1. CaGaO₅Ta (C2/c, #15): DFT (r2SCAN) volume 13 Å³/atom
2. AlCu₅ (Cmmm, #65): DFT (r2SCAN) volume 12 Å³/atom
3. Ba3Sn2O7 (Cmmm), +1% biaxial strain in the (001) plane: rigid-ion Morse (force field) volume 15 Å³/atom
4. AlGaSrTe₄ (P4/nbm, #125), lattice fixed to that of BaGaAlTe₄: hybrid DFT (HSE06) theoretical band gap 1.7 eV
5. AlAsGaIn₂P₃ (Cm, #8): DFT (PBEsol) volume 23 Å³/atom
6. ScInAl2O6 (P-3m1), at 8 GPa: DFT (r2SCAN) (remark: without LO-TO splitting) top optical phonon 840 cm-1
7. MgGeO₃ (magnesium metagermanate) (R32, #155): DFT (LDA) (remark: doubtful) hole mass (harmonic mean over directions) 2.505 m_e
8. AgAu₂Y (P4/mmm, #123): PET-OMAD-S (machine-learned potential) lowest optical phonon at the zone centre (negative if imaginary) 26.79 cm⁻¹
9. Mg₃O₆Sn₂Zn (Pm, #6): rVV10 (remark: without LO-TO splitting) top optical phonon 525 cm-1
10. LaNbO₄ (lanthanum orthoniobate) (P2/c, #13): DFT (LDA) volume 13 Å³/atom; vs experiment: LaNbO4 (C2/c): volume = 13.85 Å³/atom (diffraction)
11. CsIF₆ (cesium hexafluoroiodate(V)) (R3̄m, #166): hybrid DFT (HSE06) energy of formation -1.9 eV/atom
12. F₆HgInRb (P312, #149): HISS+SOC volume 20 Å³/atom